Simulation summary

DFT-HSE06 run on AlIn₂N₃ (P3m1, No. 156) finished: calculated energy gap = 1.37 eV
DFT-HSE06 run on As₂V (P6₄22, No. 181) finished: minimum optical phonon frequency ω_min at the Γ point (imaginary modes negative) = -34.97 cm^-1
HISS run on HfIn₂O₆Zn (R3, No. 146) finished: calculated direct band gap = 4.977 eV
OFR2 run on Ti2VMoN4 (P-6m2) finished: average volume per atom = 9.4 Å³/atom
GAM run on GeO₄Zr (Cmmm, No. 65), under biaxial strain of -1.5% in the (001) plane finished: E_strain = 5.788 meV/atom, average in-plane stress (σxx + σyy)/2 (tensile > 0) = -4.940 GPa
DFT (LDA) run on Se₆SnTiZr (P3m1, No. 156) finished: density of states N(E) averaged over approximately EF ± 0.2 eV = 0.202 states/eV per atom
DFT-HSE06 run on K₂Li₂Se₄Sn (C2/m, No. 12) (remark: without LO-TO splitting) finished: maximum zone-center phonon frequency (no LO-TO splitting) = 427 cm^-1
BEEF-vdW run on AgBr₂Rb (R3̄m, No. 166) finished: formation enthalpy = -1.20 eV/atom
DFT-PBEsol run on BiO₂ (C2/c, No. 15), -2.4% axial strain in the [100] direction finished: calculated energy gap = 1.16 eV [experiment: unstrained BiO2 (C2/c): optical gap 2.0 eV (at an unstated temperature)]
DFT-r2SCAN run on CaGe₄O₉ (C2, No. 5), under biaxial strain of -1% in the (010) plane finished: a-axis lattice constant = 7.136 Å, b = 11.22 Å, unit cell dimension c = 4.668 Å, D_calc = 4.695 g/cm^3, average nearest-neighbor distance ⟨dNN⟩ = 1.800 Å, shortest Ca–neighbor distance in the first coordination shell = 2.411 Å [experiment: unstrained CaGe4O9 (hexagonal): density 4.61 g/cm³]
DFT-PBEsol run on RbY2TlSe4 (P-6m2) finished: B0 = 42 GPa
PET-MAD-S 1.6+D3(BJ) (machine-learned potential) run on monoclinic NO₂, at 2 gigapascals (remark: without LO-TO splitting) finished: maximum zone-center phonon frequency (no LO-TO splitting) = 1803 cm^-1 [experiment: NO2 (Im-3) at ambient pressure: highest zone-centre phonon 1724 cm⁻¹ (Raman)]
DFT-r2SCAN run on InMgO₆SiY (R3, No. 146) finished: hole effective mass (harmonic mean over directions) = 2.485 m0, highest zone-center phonon frequency of the computed cell = 760.4 cm^-1, energy relative to the composition-weighted average of MgY₂SiO₆ and MgIn₂SiO₆ in their R3̄ forms = 12.80 meV/atom
PET-OMAD-S (machine-learned potential) run on Ga5P4Sb (I-4m2), on the lattice of In5P4Sb (remark: without LO-TO splitting) finished: maximum zone-center phonon frequency (no LO-TO splitting) = 285 cm^-1
rigid-ion Morse (force field) run on O₃SiSr (P2₁2₁2₁, No. 19) finished: G_Hill = 22.81 GPa, E_VRH = 57.59 GPa, ν_VRH = 0.262, polycrystalline P-wave velocity = 4.406 km/s, polycrystalline shear wave velocity = 2.501 km/s, elastic Debye temperature θD = 336.4 K
DFT-HSE06 run on Cd₂Mg₄OS₅ (Cm, No. 8) finished: CBM effective mass = 0.25 m0